According to PBE0, an In3Ga2P3As2(010) slab in Imm2, No. 44 (t_film = 6.1 Å) has a valence band maximum below the vacuum level of 5.62 eV.
According to HSE06@PBE, the (110) surface of zinc-blende BP in F-43m (16.1 Å film) has a valence band maximum below the vacuum level of 5.92 eV.
At the HSE06@PBE level, an Al4GeO8(001) slab in C2/m, No. 12 (t_film = 22.7 Å) shows a valence band maximum below the vacuum level of 7.89 eV.
According to r²SCAN+D3(BJ), an isolated sheet of 2H-stannic sulfide in P-3m1, No. 164 (thickness 1 layer) has a valence band maximum below the vacuum level of 7.07 eV. Experiment gives SnS2 (P-3m1) an ionisation energy of 6.44 eV (single crystal, 300 K, slight surface contamination, possible band bending, XPS).
According to PBE+D3(BJ), an isolated sheet of InGa5Te5Se in Cm, No. 8 (number of layers: 2) (remark: doubtful) has a valence band maximum below the vacuum level of 5.12 eV.
At the DFT-PBEsol level, an In2GaAs2Sb(11-20) slab in P3m1, No. 156 (t_film = 8.6 Å) shows a valence band maximum below the vacuum level of 4.83 eV.
According to HSEsol, a ScY2AlO6(11-20) slab in P-6m2, No. 187 (t_film = 3.5 Å) has a valence band maximum below the vacuum level of 6.92 eV.
According to DFT-PBEsol, a chalcopyrite cadmium germanium diarsenide(110) slab (t_film = 8.4 Å) has a valence band maximum below the vacuum level of 4.98 eV.
At the DFT-r2SCAN level, a wurtzite indium monoantimonide(10-10) slab (t_film = 15.9 Å) shows a valence band maximum below the vacuum level of 4.72 eV. Experiment gives InSb (F-43m) an ionisation energy of 4.8 eV (photoemission threshold).
According to DFT-PBEsol, a Sr3As4(010) slab in Fdd2, No. 43 (t_film = 4.4 Å) has a valence band maximum below the vacuum level of 3.45 eV.
According to DFT (LDA), an isolated sheet of WMoO6 in Pmn21, No. 31 (number of layers: 2) has a valence band maximum below the vacuum level of 8.98 eV.
According to DFT-PBEsol, a Sn2GeSi(11-20) slab in P3m1, No. 156 (slab thickness 6.4 Å, H-passivated) has a valence band maximum below the vacuum level of 4.99 eV.
According to PBE+D3, an α-cristobalite silicon(IV) oxide(001) slab (t_film = 7.0 Å) has a valence band maximum below the vacuum level of 7.80 eV. When SiO2 (amorphous) is measured, the ionisation energy is 9.4 eV.
According to DFT (LDA), a 2H delafossite copper indium oxide(11-20) slab (t_film = 6.6 Å) has a valence band maximum below the vacuum level of 5.10 eV.
At the DFT-PBEsol level, a t-zirconium(IV) oxide(101) slab (t_film = 5.9 Å) shows a valence band maximum below the vacuum level of 6.66 eV.
According to DFT-r2SCAN, an aluminum orthotantalate(110) slab in I41md, No. 109 (t_film = 6.9 Å) has a valence band maximum below the vacuum level of 8.29 eV.
At the DFT-HSE06 level, a B2 caesium iodide(110) slab (t_film = 9.6 Å) shows a valence band maximum below the vacuum level of 5.57 eV. Experimentally, CsI (Pm-3m) has an ionisation energy of 6.45 eV (photoelectric threshold).
At the HSE06@PBE level, a (100)-oriented film of InGaAlAs3 (thickness ≈ 8 Å, indexed as {100} in the underlying tetragonal cell, P substituted for the outermost As) shows a valence band maximum below the vacuum level of 5.60 eV.
At the DFT-PBEsol level, a cubic zinc telluride(110) slab (t_film = 15.0 Å) shows a valence band maximum below the vacuum level of 5.13 eV. When the (110) surface of ZnTe (F-43m) is measured, the ionisation energy is 5.76 eV ((110) face).
According to PBE0@PBE, the (111) surface of Na2Te in Fm-3m (8.2 Å film) has a valence band maximum below the vacuum level of 5.07 eV.
At the DFT-r2SCAN level, a SrCaOsH6(110) slab in F-43m, No. 216 (t_film = 5.2 Å) shows a valence band maximum below the vacuum level of 3.93 eV.
At the RPBE level, a Ga2AlPSb2(11-20) slab in P3m1, No. 156 (t_film = 4.2 Å) shows a valence band maximum below the vacuum level of 5.11 eV.
At the rVV10 level, a sheet of PbO in P4/nmm (1 layer) shows a valence band maximum below the vacuum level of 4.75 eV.
According to HSE06@PBE, a Cd2HgSTe2(010) slab in Imm2, No. 44 (t_film = 6.7 Å) has a valence band maximum below the vacuum level of 5.64 eV.
At the optB88-vdW level, an isolated sheet of tin(II) oxide in Pmn21, No. 31 (number of layers: 4) shows a valence band maximum below the vacuum level of 5.15 eV. In the lab, SnO (P4/nmm) shows an ionisation energy of 4.65 eV (film, p-type, measured in air, photoelectron spectroscopy in air).
According to HSE06@PBE, a bismuth oxyselenide(101) slab in I4/mmm, No. 139 (t_film = 11.2 Å) has a valence band maximum below the vacuum level of 5.15 eV. Measurements on Bi2O2Se (I4/mmm) find an ionisation energy of 5.1 eV (n-type, valence band level).
According to DFT (LDA), an isolated sheet of ZrTiP2Cl2 in Pm, No. 6 (thickness 1 layer) (remark: doubtful) has a valence band maximum below the vacuum level of 6.54 eV.
According to LAK, an isolated sheet of Bi4Sb2S9 has a valence band maximum below the vacuum level of 6.18 eV.
At the DFT-r2SCAN level, the (0001) surface of hexagonal diamond Sn in P63/mmc (7.6 Å film, hydrogen-capped) shows a valence band maximum below the vacuum level of 4.72 eV.
At the DFT-PBEsol level, a ZrTiS4(010) slab in P21/m, No. 11 (t_film = 3.7 Å) shows a valence band maximum below the vacuum level of 6.36 eV.
According to r²SCAN+rVV10, an isolated sheet of GeCrTe3 in R-3, No. 148 (number of layers: 2) has a valence band maximum below the vacuum level of 5.20 eV.
At the revPBE level, a Mg3ZnO4(100) slab in I4/mmm, No. 139 (t_film = 10.7 Å) shows a valence band maximum below the vacuum level of 4.59 eV.